## cubic Ru-Ni compound RuNi$_3$ (space group Pm-3m), on the lattice of RuPd3
PBEsol+SOC results
magnetic moment: 1.1 Bohr magnetons per atom

## tetragonal zirconium niobium nickel silicide (ZrNbNi$_2$Si$_4$) (space group P4mm)
PET-OMat-S (machine-learned potential) results
elastic tensor component C$_{44}$: 116.3 GPa
ν (Hill average): 0.249
polycrystalline longitudinal elastic wave velocity v$_l$: 6.675 km/s
v$_t$ (polycrystal): 3.861 km/s
Θ$_D$ (elastic): 522.4 K

## cubic lead gallium niobium oxide (Pb$_2$GaNbO$_6$) (space group Fm-3m)
PBEsol results
volume: 12 Å^3/atom

## tetragonal zinc scandium aluminum telluride (ZnScAlTe$_4$) (space group I-4)
PET-OMAD-S (machine-learned potential) results
lowest q = 0 optical phonon frequency ν$_{opt}$ (minus sign if imaginary): 43.35 cm^-1

## hexagonal V-Al compound V$_3$Al (space group P6$_3$/mmc)
PET-OMAD-S (machine-learned potential) results
volume: 14 Å^3/atom

## triclinic C$_9$H$_8$BrNO (space group P-1), at 8 GPa
rVV10 results
remark: without LO-TO splitting
maximum zone-center phonon frequency (no LO-TO splitting): 3196 cm^-1

## rhombohedral barium aluminum zirconium oxide (BaAl$_2$ZrO$_6$) (space group R32)
GW (G₀W₀@r²SCAN) results
calculated E$_g$^dir: 4.925 eV

## monoclinic C$_8$H$_{10}$Sb$_2$ (space group P2$_1$/c)
HSE06+D3(BJ) results
calculated E$_g$^dir: 0.387 eV
reciprocal of the direction-averaged inverse hole effective mass: 0.755 m_e

## tetragonal Ag-Pt-Au compound AgPtAu$_6$ (space group I4/mmm), +2.25% biaxial strain in the (110) plane
WC results
remark: doubtful
near-Fermi-level density of states (DOS, window half-width ≈ 0.2 eV): 0.307 states/eV per atom

## beta-Sb$_2$O$_3$, -1.5% uniaxial strain along [001]
revTPSS results
calculated E$_g$^dir: 1.901 eV
observed: unstrained Sb2O3 (orthorhombic, Pccn): optical gap = 3.3 eV

## monoclinic copper niobium oxide (CuNbO$_3$) (space group C2/m), +1.5% uniaxial strain along [100]
DD-r²SCANH results
calculated E$_g$^dir: 2.620 eV
observed: unstrained CuNbO3 (C2/m): smallest direct gap = 2.09 eV (powder, diffuse reflectance)

## chrysene (C$_{18}$H$_{12}$)
LDA results
electron effective mass m*: 1.10 m_e

## rhombohedral Hf-Mn-Fe compound Hf$_2$Mn$_3$Fe (space group R-3m), +2.25% biaxial strain in the (10-10) plane
r2SCAN results
magnetic moment: 0.8 Bohr magnetons per atom

## triclinic In$_2$GaBNP$_3$ (space group P1)
GLLB-SC results
calculated E$_g$^dir: 0.607 eV

## tetragonal lead oxide (PbO$_2$) (space group I4$_1$/amd), +2% biaxial strain in the (100) plane
r2SCAN results
volume: 16 Å^3/atom
observed: unstrained PbO2 (P42/mnm): volume = 13.88 Å³/atom (diffraction)

## KSrAs (space group P4/nmm)
PBEsol results
lowest q = 0 optical phonon frequency ν$_{opt}$ (minus sign if imaginary): 21.17 cm^-1
onset energy of strong light absorption (abs. coeff. 10/μm): 1.896 eV
spectral reflectance at 589 nm: 30.07 %
refractive index at 589 nm: 3.285
imaginary refractive index (589 nm): 0.654
refractive index at 193 nm: 0.900

## trigonal zirconium titanium vanadium nitride (ZrTiVN$_3$) (space group P3m1), -4.5% biaxial strain in the (11-20) plane
r2SCAN results
near-Fermi-level density of states (DOS, window half-width ≈ 0.2 eV): 0.548 states/eV per atom
strain-induced change in total energy: 74.40 meV atom⁻¹
mean in-plane normal stress in the tension-positive convention: -26.31 GPa

## orthorhombic Cu$_3$AsTe$_4$ (space group Pmn2$_1$)
PBEsol+D3 results
near-Fermi-level density of states (DOS, window half-width ≈ 0.4 eV): 0.484 states/eV per atom

## tetragonal Fe$_3$AlSiGe (space group P4mm)
LDA results
remark: doubtful: it includes the strain energy of another functional's geometry
ΔE relative to the P4/mmm configuration: -7.040 meV atom⁻¹

## wurtz-stannite Ag$_2$HgGeS$_4$
MACE-MPA-0 (machine-learned potential) results
enthalpy of formation: -0.2 eV atom⁻¹

## Heusler MnCo$_2$Si, +1.2% biaxial strain in the (001) plane
PBEsol results
ρ: 7.686 g/cm³
average nearest-neighbor distance: 2.416 Å
shortest Si–X distance (X in the first shell): 2.416 Å
longest Si–X distance (X = first-shell neighbor): 2.416 Å
strain perpendicular to the (001) plane: -1.279 %

## SrAl2As2 (space group R-3m)
r2SCAN results
reciprocal of the direction-averaged inverse hole effective mass: 0.175 m_e

## rhombohedral Sc-Ir-Pt-Zn compound Sc$_4$IrPt$_2$Zn (space group R-3m)
PBEsol results
near-Fermi-level density of states (DOS, window half-width ≈ 0.2 eV): 0.575 states/eV per atom

## trigonal rubidium sodium molybdenum fluoride (RbNaMoF$_6$) (space group P312)
WC results
magnetic moment: 0.2 Bohr magnetons per atom